First-principles data

When monoclinic AlIn3N3As (space group Pm, #6) (+2.4% isotropic strain within the (100) plane) is calculated with DFT (PBEsol), the volume is 17.3 Å³ per atom.

We ran rVV10 on orthorhombic Zr-Al compound Zr2Al3 (space group Fdd2, #43) (-3% isotropic strain within the (001) plane) and found that its volume is 18.0 Å³ per atom.

When rhodochrosite (MnCO3) (space group R-3c) (+2% uniaxial strain along [0001], other dimensions held) is calculated with DFT (PBEsol), the magnetic moment per atom is 0.00 μ_B/atom.

We ran MACE-MPA-0 (machine-learned potential) on tetragonal ZnB2O4 (space group I4/m, #87) (remark: without LO-TO splitting) and found that its ω_max(Γ) is 1052 1/cm.

When trigonal Ir-Co-Ag compound Ir2Co3Ag (space group P3m1, #156) is calculated with OFR2, the density of states within about 0.2 eV of the Fermi energy is 0.922 states/eV per atom, the spin polarization near E_F is -16.31 % and the largest on-site spin moment is 1.883 μ_B.

We ran hybrid DFT (HSE06) on tetragonal ZrHg2Sb (zirconium mercury antimonide) (space group I-4m2, #119) and found that its volume is 22.2 Å³ per atom.

When SbNiO3 (space group Pnma) is calculated with DFT (r2SCAN) (remark: not the ground state), the density of states within about 0.4 eV of the Fermi energy is 0.271 states/eV per atom, the spin polarization near E_F is -6.55 % and the largest on-site spin moment is 1.645 μ_B.

We ran LAK on monoclinic Nb2Se3 (niobium selenide) (space group P21/m, #11) and found that its density of states within about 0.2 eV of the Fermi energy is 0.421 states/eV per atom.

We ran DFT (PBEsol) on tetragonal K2GeBr4 (space group I4/mmm, #139) and found that its mass density is 3.250 g/cc, its average distance from each atom to its closest neighbor is 2.857 Å, its a is 5.418 Å, its length of lattice vector c is 16.38 Å and its average K-site bond length (9 nearest neighbors) is 3.637 Å.

We ran DFT (r2SCAN) on monoclinic La5Pb2O12 (lanthanum lead oxide) (space group C2/m, #12) and found that its average Pb-site bond length (6 nearest neighbors) is 2.171 Å.

When PdAu6Sn (space group I4/mmm) is calculated with PET-OMat-S (machine-learned potential), the G_Hill is 13.08 GPa, the Young's modulus (Voigt–Reuss–Hill average) is 37.91 GPa, the elastic constant C11 is 136.9 GPa, the elastic constant C12 is 130.3 GPa, the elastic constant C13 is 114.2 GPa and the elastic constant C33 is 134.5 GPa.

We ran hybrid DFT (HSE06) on InAl4NSb4 (space group R3m) and found that its calculated band gap is 0.00 eV.

When C2H4S2 (space group Pna21) (+1.5% shear strain between [010] and [100]) is calculated with r2SCAN+D3(BJ) (remark: doubtful: the cell may not be fully relaxed), the total energy per atom referenced to zero strain is -0.001 meV/atom.

When Sr2OTe (space group P4/nmm) (at 8 GPa) is calculated with hybrid DFT (HSE06), the volume is 24.0 Å³ per atom.

When SiCl2F3I (space group Cmce) (at 2 GPa) is calculated with PET-MAD-S 1.6+D3(BJ) (machine-learned potential) (remark: without LO-TO splitting), the ω_max(Γ) is 1026 1/cm.

We ran HSEsol on trigonal RhBaSO6 (space group P312, #149) (+2.25% shear, axes [0001] and [11-20]) and found that its magnetic moment per atom is 0.11 μ_B/atom.

We ran DFT (r2SCAN) on Cr4NiGaC2 (space group P-6m2) (+1.5% uniaxial strain along [11-20], other dimensions held) and found that its reflectivity at 589 nm is 60.63 %, its n at 589 nm is 3.186, its extinction coefficient at 589 nm is 3.853, its n at 193 nm is 1.756 and its extinction coefficient at 193 nm is 2.912.

When Cd2Be5S7 (space group R3m) is calculated with DFT (r2SCAN), the volume is 17.2 Å³ per atom.

We ran hybrid DFT (HSE06) on hexagonal CrP2 (chromium phosphide) (space group P63/mmc, #194) and found that its conduction-band effective mass is 0.61 mₑ.

When Ti3SnN (space group Cmcm) is calculated with MACE-MPA-0 (machine-learned potential), the bulk modulus B is 144 GPa.

We ran HLE17 on Pb2AlTaO6 (space group Fm-3m) and found that its conduction-band effective mass is 0.74 mₑ.

We ran optPBE-vdW on trigonal Mn-W compound Mn2W7 (space group P-3m1, #164) and found that its calculated band gap is 0.00 eV.

When monoclinic Sn2GeZnS4 (space group Pm, #6) is calculated with r2SCAN+rVV10, the conduction-band effective mass is 0.70 mₑ.

When rhombohedral SbGaCl6 (space group R-3, #148) is calculated with hybrid DFT (HSE06), the calculated band gap is 2.83 eV.

When monoclinic In-Sn compound In3Sn4 (space group C2/m, #12) is calculated with DFT (r2SCAN), the volume is 29.2 Å³ per atom.

We ran MACE-MPA-0 (machine-learned potential) on monoclinic Sb2O3 (space group P21/c, #14) (remark: doubtful: it includes the strain energy of another functional's geometry) and found that its E_f is -1.48 eV atom⁻¹. As measured, Sb2O3 (phase not stated) has a formation enthalpy of -708.8 kJ/mol (298 K).

When hexagonal Ti-Ni compound Ti3Ni13 (space group P-6m2, #187) is calculated with DFT (PBEsol), the a is 5.002 Å, the length of lattice vector c is 8.154 Å, the mass density is 8.522 g/cc and the average distance from each atom to its closest neighbor is 2.460 Å.

We ran HSE12 on tetragonal BiAgOSe (space group P4/nmm, #129) and found that its calculated band gap is 1.34 eV. Experiment gives it a band gap of 0.95 eV (powder, diffuse reflectance).

When trigonal Cd4HgZnSe6 (cadmium mercury zinc selenide) (space group P3m1, #156) is calculated with PET-OMAD-S (machine-learned potential), the elastic constant C44 is 13.59 GPa, the VRH Poisson's ratio is 0.367, the longitudinal wave velocity of the polycrystalline aggregate is 3.466 km/s, the speed of sound (shear waves, polycrystal) is 1.587 km/s and the θ_D from elastic constants is 176.9 K.

We ran PET-MAD-S 1.6+D3(BJ) (machine-learned potential) on trigonal MgCd2Zn3S6 (magnesium cadmium zinc sulfide) (space group P3m1, #156) (ordered P3m1 structure with 21% unlike-atom pairs) and found that its E_f is -1.08 eV atom⁻¹.

When rhombohedral W-Al compound WAl5 (space group R32, #155) (+1% isotropic strain within the (10-10) plane) is calculated with LDA+SOC, the calculated band gap is 0.00 eV.

When rhombohedral YSc4N5 (yttrium scandium nitride) (space group R-3m, #166) (ε_[1-100] = -1%, uniaxial) is calculated with DFT (PBEsol), the total energy per atom referenced to zero strain is 1.401 meV/atom and the applied uniaxial stress (σ > 0 for tension) is -3.668 GPa.